First-principles data

Within DFT-HSE06, ilmenite-type nickel(II) titanate (remark: without LO-TO splitting) is found to have an ω_max(Γ) of 724 cm^-1. As measured, NiTiO3 (R-3) has a highest zone-centre phonon of 705 cm⁻¹ (powder, Raman spectroscopy). B1 magnesium sulfide was studied in HSEsol (remark: without LO-TO splitting), where its ω_max(Γ) equals 245 cm^-1. In the lab, it shows a highest zone-centre phonon of 240 cm⁻¹ (infrared spectroscopy). matlockite-type bismuth oxide iodide was studied in DFT-PBE (remark: without LO-TO splitting), where its ω_max(Γ) equals 436 cm^-1. Within RPBE, 1T-titanium diselenide in P-3m1 (remark: it relaxed far from the starting structure; without LO-TO splitting) is found to have an ω_max(Γ) of 285 cm^-1. Within HSEsol, zincblende gallium nitride (remark: without LO-TO splitting) is found to have an ω_max(Γ) of 564 cm^-1. In experiments on it, the highest zone-centre phonon is 552 cm⁻¹. Within revPBE, chalcopyrite silver thiogallate (remark: without LO-TO splitting) is found to have an ω_max(Γ) of 324 cm^-1. Experiment gives AgGaS2 (I-42d) a highest zone-centre phonon of 368 cm⁻¹ (a transverse E mode). zinc-blende CuCl in F-43m was studied in LAK (remark: without LO-TO splitting), where its ω_max(Γ) equals 120 cm^-1. In experiments on it, the highest zone-centre phonon is 173 cm⁻¹ (single crystal, 80 K, Raman). brucite magnesium hydroxide in P-3m1 was studied in HSE06+D3 (remark: without LO-TO splitting), where its ω_max(Γ) equals 3901 cm^-1. In experiments on it, the highest zone-centre phonon is 3650 cm⁻¹ (layered 1T brucite type, Raman spectroscopy). Within BLYP, rocksalt lithium chloride (remark: without LO-TO splitting) is found to have an ω_max(Γ) of 116 cm^-1. Experiment gives LiCl (Fm-3m) a highest zone-centre phonon of 201 cm⁻¹ (film, far-infrared transmission). rocksalt silver(I) fluoride was studied in BEEF-vdW (remark: without LO-TO splitting), where its ω_max(Γ) equals 150 cm^-1. In experiments on AgF (Fm-3m), the zone-centre TO phonon is 176 cm⁻¹ (low temperature). ZnTe in F-43m was studied in vdW-DF-cx (remark: without LO-TO splitting), where its ω_max(Γ) equals 179 cm^-1. In experiments on ZnTe (F-43m), the highest zone-centre phonon is 177 cm⁻¹ (zinc blende, single crystal, 300 K, off-resonance Raman). Within vdW-DF3-opt2, boron nitride in F-43m (remark: without LO-TO splitting) is found to have an ω_max(Γ) of 1035 cm^-1. Measurements on BN (F-43m) find a highest zone-centre phonon of 1056 cm⁻¹ (zinc blende (cubic), Raman scattering). Within revPBE, cubic BaF2 in Fm-3m (remark: without LO-TO splitting) is found to have an ω_max(Γ) of 218 cm^-1. When it is measured, the highest zone-centre phonon is 240.9 cm⁻¹ (fluorite, single crystal, 300 K, Raman spectroscopy). Within PBE0, layered LCO (remark: without LO-TO splitting) is found to have an ω_max(Γ) of 633 cm^-1. In the lab, LiCoO2 (R-3m) shows a highest zone-centre phonon of 595 cm⁻¹ (rhombohedral layered, Raman spectroscopy). Within BEEF-vdW, rock-salt KCl in Fm-3m (remark: without LO-TO splitting) is found to have an ω_max(Γ) of 130 cm^-1. As measured, KCl (Fm-3m) has a highest zone-centre phonon of 145.4 cm⁻¹. nickel tungstate in P2/c was studied in PBE+D3 (remark: without LO-TO splitting), where its ω_max(Γ) equals 824 cm^-1. As measured, it has a highest zone-centre phonon of 890 cm⁻¹ (wolframite, monoclinic P2/c, powder, Raman spectroscopy). manganese bismuth telluride in R-3m was studied in r2SCAN+D4 (remark: without LO-TO splitting), where its ω_max(Γ) equals 157 cm^-1. Within AM05, chalcopyrite silver gallium telluride (remark: without LO-TO splitting) is found to have an ω_max(Γ) of 198 cm^-1. xenotime terbium phosphate was studied in optB88-vdW (remark: without LO-TO splitting), where its ω_max(Γ) equals 1015 cm^-1. Experiment gives it a highest zone-centre phonon of 1049 cm⁻¹ (zircon, single crystal, 298 K, highest Raman-active mode, B1g internal; 11 of 12 expected Raman modes observed, polarized Raman). Within DFT-PBEsol, hexagonal copper monosulfide (remark: without LO-TO splitting) is found to have an ω_max(Γ) of 447 cm^-1. Experiment gives CuS (P63/mmc) a highest zone-centre phonon of 475 cm⁻¹ (film, Raman spectroscopy). roquesite (copper indium sulfide) was studied in r2SCAN+D4 (remark: without LO-TO splitting), where its ω_max(Γ) equals 326 cm^-1. In the lab, CuInS2 (I-42d) shows a highest zone-centre phonon of 328 cm⁻¹ (infrared spectroscopy). delafossite cuprous ferrite in R-3m was studied in r2SCAN+D3 (remark: without LO-TO splitting), where its ω_max(Γ) equals 682 cm^-1. As measured, it has a highest zone-centre phonon of 692 cm⁻¹ (delafossite 3R rhombohedral, single crystal, 300 K, polarized micro-Raman). zinc chromite in Fd-3m was studied in BEEF-vdW (remark: without LO-TO splitting), where its ω_max(Γ) equals 639 cm^-1. Experimentally, ZnCr2O4 (Fd-3m) has a highest zone-centre phonon of 688 cm⁻¹ (cubic spinel, single crystal, 300 K, Raman scattering). sodium iridate in C2/m was studied in DFT (LDA) (remark: without LO-TO splitting), where its ω_max(Γ) equals 544 cm^-1. Within revPBE, chalcopyrite zinc tin phosphide in I-42d (remark: without LO-TO splitting) is found to have an ω_max(Γ) of 331 cm^-1. Within B3LYP, URu2Si2 in I4/mmm (remark: without LO-TO splitting) is found to have an ω_max(Γ) of 374 cm^-1. When URu2Si2 (I4/mmm) is measured, the highest zone-centre phonon is 434 cm⁻¹ (body-centred tetragonal, single crystal, 300 K, Raman scattering). platinum diselenide in P-3m1 was studied in PET-OMAD, harmonic, on a structure that the potential relaxed and DFT didn't (remark: without LO-TO splitting), where its ω_max(Γ) equals 215 cm^-1. sodium trititanate in P2_1/m was studied in r2SCAN+rVV10 (remark: without LO-TO splitting), where its ω_max(Γ) equals 917 cm^-1. potassium lead chloride in P2_1/c was studied in r2SCANh (remark: it relaxed far from the starting structure; without LO-TO splitting), where its ω_max(Γ) equals 217 cm^-1. Within DFT-PBEsol, zircon-type holmium phosphate (remark: without LO-TO splitting) is found to have an ω_max(Γ) of 1042 cm^-1. In experiments on HoPO4 (I41/amd), the highest zone-centre phonon is 1055 cm⁻¹ (295 K, micro-Raman). zinc cobaltite in Fd-3m was studied in optB88-vdW (remark: without LO-TO splitting), where its ω_max(Γ) equals 692 cm^-1. Experimentally, ZnCo2O4 (spinel, Fd-3m) has a highest zone-centre phonon of 686.31 cm⁻¹ (A1g, Raman-active modes only, cation-disordered electrodeposited film). Sn4As3 in R-3m was studied in r2SCAN+D3 (remark: without LO-TO splitting), where its ω_max(Γ) equals 173 cm^-1. Experimentally, Sn4As3 (R3m) has a highest zone-centre phonon of 178 cm⁻¹ (single crystal, polarized Raman).